Simulation summary

1. Pd7Ga3 (space group C2/m): GGA-PBE total magnetic moment per atom 0.00 μB per atom
2. Li2Pd5F12 (space group C2/m): r²SCAN maximum local magnetic moment 1.36 μB, Js 0.00 T, energy of the lowest non-ferromagnetic order relative to the ferromagnetic state -48 meV per magnetic atom
3. Y2BiSe3I3 (space group Pmmn): HSE computed minimum vertical gap between the valence and conduction bands 1.77 eV
4. K2PbCl6 (space group Fm-3m): HSEsol ΔEf -1.38 eV per atom
5. Ba2Be2HfO6 (space group C2/m): r²SCAN mass density 6.41 g/cm³, atomisation energy per atom 6.42 eV per atom
6. Ce5Ir13 (space group R-3m): GGA-PBE ΔEf -0.65 eV per atom
7. Sr2VSiO6 (space group Fm-3m): r²SCAN ΔEf -3.03 eV per atom
8. Na3AlAs2 (space group Ibam): r²SCANh computed minimum vertical gap between the valence and conduction bands 2.04 eV, mass density 2.83 g/cm³, energy above the lowest-energy combination of other phases -43 meV/atom; vs experimental value: density = 2.8 g/cm³ (orthorhombic, calculated from lattice parameters, X-ray)
9. BaRhPd4As3 (space group Cmcm): r²SCAN total magnetic moment per atom 0.00 μB per atom
10. CuMg3Ni3O8 (space group P-1): r²SCAN mass density 5.10 g/cm³, atomisation energy per atom 4.86 eV per atom, total density of states (TDOS) at EF 0.07 per eV per atom
11. RbLaEuF6 (space group P-6): r²SCAN computed VBM–CBM gap 0.67 eV
12. NaCl-type NdBi: r²SCAN+rVV10 average volume per atom 34.0 Å³ per atom; vs experimental value: volume = 33.14 Å³/atom (diffraction)
13. HgB2O3F2 (space group Cmc2_1): r²SCAN+rVV10 bulk modulus B 28 GPa
14. VTcCl6 (space group P31m): r²SCAN+U maximum local magnetic moment 2.14 μB, Js 0.00 T
15. NaBiGe2O6 (space group R3), compare: mixture: RPBE against the same mixture energy above the competing-phase mixture (RPBE) 216 meV/atom
16. ordered Zr0.5Ti0.5Cu (space group P4mm): r²SCAN ΔEf -0.11 eV per atom
17. Bi2MgTe4 (space group R-3m): HSE computed VBM–CBM gap 1.18 eV
18. LiRhTiO4 (space group Pmc21): r²SCAN average volume per atom 10.3 Å³ per atom
19. LaCu4Mn3O12 (space group Im-3): r²SCAN mass density 6.27 g/cm³, energy above the lowest-energy combination of other phases 140 meV/atom, atomisation energy per atom 4.73 eV per atom
20. ThU2Sb2As3 (space group P4/nmm): r²SCAN ΔEf -1.01 eV per atom
21. B4 MgS: r²SCAN average volume per atom 22.7 Å³ per atom; vs experimental value: MgS (Fm-3m): volume = 17.61 Å³/atom (diffraction)
22. Cu2NiMn3O8 (space group R-3m): r²SCAN mass density 5.69 g/cm³, energy above the lowest-energy combination of other phases -12 meV/atom, atomisation energy per atom 4.82 eV per atom
23. TaNiPt (space group I4mm): r²SCAN shear elastic modulus 78.6 GPa, elastic modulus 214 GPa
24. Ca4Mn3O8 (space group F222): r²SCAN+U average volume per atom 12.5 Å³ per atom
25. CeIrSi (space group P2_13): r²SCAN ΔEf -1.04 eV per atom
26. LuAuTe2 (space group P3m1): r²SCAN+rVV10 mass density 8.75 g/cm³, energy above the lowest-energy combination of other phases 138 meV/atom, atomisation energy per atom 4.17 eV per atom
27. Li2Ni2F9 (space group P1): r²SCAN+U ΔEf -2.13 eV per atom
28. LaMoRu4Ge3 (space group I4mm): r²SCAN average volume per atom 16.7 Å³ per atom
29. PdPtS2 (space group Pmmm): rev-vdW-DF2 mass density 8.05 g/cm³, energy above the lowest-energy combination of other phases 12 meV/atom
30. Nb2CoRhB2 (space group P21/m): r²SCAN ΔEf -0.56 eV per atom
31. K3H(BH4)2 (space group P-3m1): r²SCAN+rVV10 total magnetic moment per atom 0.00 μB per atom
32. Fe2PoO5 (space group P4/mmm): r²SCAN with spin-orbit coupling, self-consistent MAE per unit volume K in r2SCAN with self-consistent spin-orbit coupling -2.26 MJ/m³, self-consistent r2SCAN magnetic anisotropy energy per magnetic atom -0.784 meV